Calculated properties

monoclinic Ga2AlPAs2 [#8], -2% biaxial strain in the (001) plane by DFT (PBEsol) -> volume 21 Å³/atom
Ti4PtNi3Si4 [Pm] by r2SCAN meta-GGA -> volume 13 Å³/atom
C54 TiSi2 [Fddd], -1.6% biaxial strain in the (010) plane by DFT (PBEsol) -> volume 13 Å³/atom; vs experiment: unstrained TiSi2 (Fddd): volume 14.14 Å³/atom (diffraction)
HfZrCrN3 [Imm2] by DFT (PBE) (remark: doubtful) -> volume 11 Å³/atom
hexagonal Cu2PN2Br [#187] by DFT (PBEsol) -> volume 12 Å³/atom
monoclinic CoPtNi6Si8 [#6] by MACE-MPA-0 (machine-learned potential) -> volume 12 Å³/atom
trigonal Nb6CN2 [#163] by DFT (PBEsol) -> volume 13 Å³/atom
K2ReF4Cl2 [P4/mmm] by DFT (PBE) -> volume 22 Å³/atom
Ca2FeCoO6 [Fm-3m] by PET-OMat-S (machine-learned potential) -> volume 11 Å³/atom
rhombohedral GdScTe2 [#166], -1.6% uniaxial strain along [1-100] by DFT (PBEsol) -> volume 27 Å³/atom
NiAs-type PtSb [#194] by SCAN -> volume 20 Å³/atom; vs experiment: volume 20.10 Å³/atom (diffraction)
AuCuSn2 [R3], +2% biaxial strain in the (0001) plane by PET-OMAD-S (machine-learned potential) -> volume 21 Å³/atom
trigonal PbGeSi4 [#156] by r2SCAN meta-GGA -> volume 23 Å³/atom
BaFe2HfO6 [R32] by MACE-MPA-0 (machine-learned potential) -> volume 12 Å³/atom
Sr2ZrTiO6 [Fm-3m] by rigid-ion Morse (force field) -> volume 13 Å³/atom
KLaTi2O6 [I-42m], +3% biaxial strain in the (001) plane by DFT (PBEsol) -> volume 12 Å³/atom